Calculated properties

Within PBEsol, rhombohedral BaTi2HfO6 (R32) is found to have a density of 7.045 g/cm³, a mean distance to the nearest neighbour of 2.023 Å, a lattice constant a of 5.582 Å, a lattice constant c of 13.30 Å and a mean distance from the Ti site to its 6 nearest neighbours of 2.038 Å. Within vdW-DF-C09, orthorhombic BaSrHf2O6 (Imm2) is found to have a volume of 14.0 Å³/atom. When unstrained NbSn2 (Fddd) is measured, the band gap is 0 eV (a metal, no gap). orthorhombic NbSn2 (Fddd) (-2.4% uniaxial strain along [001]) was studied in LDA, where its calculated band gap equals 0.00 eV. Experimentally, ScNbO4 (monoclinic wolframite-type, P2/c) has a band gap of 4.8 eV (powder, UV-vis diffuse reflectance). monoclinic ScNbO4 (P2_1/c) was studied in SCAN, where its calculated smallest direct gap equals 2.788 eV. tetragonal GaAl6Sb7 (I-4m2) (+1% biaxial strain in the (001) plane, other dimensions held) was studied in PBEsol, where its mean distance to the nearest neighbour equals 2.685 Å, its shortest distance from Sb to its first shell of neighbours equals 2.676 Å and its longest distance from Sb to its first shell of neighbours equals 2.688 Å. When unstrained LiIO3 (P63) is measured, a = 5.478, c = 5.17 Å (diffraction) and the density is 4.49 g/cm³. Within PBE, α-LiIO3 (-2% biaxial strain in the (0001) plane) is found to have a lattice constant a of 5.412 Å, a lattice constant c of 5.302 Å, a density of 4.490 g/cm³, a mean distance to the nearest neighbour of 1.885 Å, a shortest distance from I to its first shell of neighbours of 1.836 Å and a longest distance from I to its first shell of neighbours of 1.836 Å. Within LDA, orthorhombic PbRu3O8 (Cmmm) is found to have a volume of 11.0 Å³/atom. Within r²SCAN, trigonal SnSiC2 (P3m1) is found to have a transverse speed of sound in a polycrystal of 4.806 km/s and an elastic Debye temperature of 670.5 K.